DFT results

We ran LDA on Cu$_2$Ni [Fm$\bar{3}$m] (on the lattice of NiPt2) (remark: without LO-TO splitting) and found that its highest zone-center phonon frequency is 204 cm-1.

We ran CHGNet 0.3.0 (machine-learned potential) on a free-standing 2D crystal of ZrNCl (+1.2% biaxial strain in its plane) (remark: without LO-TO splitting) and found that its highest zone-center phonon frequency is 458 cm-1.

We ran PET-OMAD-S (machine-learned potential) on CuO [P4$_2$/mmc] (remark: without LO-TO splitting) and found that its highest zone-center phonon frequency is 527 cm-1. When CuO (monoclinic (tenorite), C2/c) is measured, the highest zone-centre phonon is 625 cm⁻¹ (powder, 300 K, Raman spectroscopy).

When MoNb$_3$N$_4$ [Pm$\bar{3}$m] is calculated with MACE-MPA-0 (machine-learned potential) (remark: without LO-TO splitting), the highest zone-center phonon frequency is 361 cm-1.

When Cr$_3$TiO$_6$ [R3] is calculated with PET-OMat-S (machine-learned potential) (remark: without LO-TO splitting), the highest zone-center phonon frequency is 553 cm-1.

We ran MACE-MPA-0 (machine-learned potential) on SnTiO [P3m1] (remark: doubtful: it relaxed to a cell whose proportions differ from the given one's by over 8%; without LO-TO splitting) and found that its highest zone-center phonon frequency is 537 cm-1.

We ran SevenNet-l3i5 (machine-learned potential) on RhCuP [P$\bar{6}$2m] (remark: without LO-TO splitting) and found that its highest zone-center phonon frequency is 362 cm-1.

When Al$_3$In$_3$NSb$_5$ [Pm] is calculated with PET-OMAD-S (machine-learned potential) (remark: without LO-TO splitting), the highest zone-center phonon frequency is 637 cm-1.

When Zr$_2$Ge$_2$PCl [P4mm] is calculated with PET-MAD-S 1.6 (machine-learned potential) (remark: without LO-TO splitting), the highest zone-center phonon frequency is 286 cm-1.

When HfSiC$_2$ [P3m1] is calculated with MACE-MPA-0 (machine-learned potential) (remark: without LO-TO splitting), the highest zone-center phonon frequency is 771 cm-1.

When beta-MoSi$_2$ (+3.6% biaxial strain in the (0001) plane) is calculated with PBEsol (remark: without LO-TO splitting), the highest zone-center phonon frequency is 418 cm-1. Experimentally, unstrained MoSi2 (I4/mmm) has a highest zone-centre phonon of 440 cm⁻¹ (Raman scattering).

When KRbAu2 [Fm-3m] (-2.4% biaxial strain in the (001) plane) is calculated with PBEsol+D3 (remark: without LO-TO splitting), the highest zone-center phonon frequency is 125 cm-1.

We ran PBEsol on Al$_4$PSb$_2$As [Pmm2] (at 2 GPa) (remark: without LO-TO splitting) and found that its highest zone-center phonon frequency is 402 cm-1.

We ran PET-MAD-S 1.6 (machine-learned potential) on La$_4$SbBi$_3$ [Pm$\bar{3}$m] (remark: without LO-TO splitting) and found that its highest zone-center phonon frequency is 101 cm-1.

When SiGe3 [P-4m2] is calculated with Tersoff (force field) (remark: without LO-TO splitting), the highest zone-center phonon frequency is 434 cm-1.

When rock-salt CsBr [Fm-3m] (-4.5% biaxial strain in the (001) plane, other dimensions held) is calculated with PBE (remark: without LO-TO splitting), the highest zone-center phonon frequency is 91 cm-1. Experimentally, unstrained CsBr (Pm-3m) has a highest zone-centre phonon of 76.39 cm⁻¹ (measured phonon dispersion).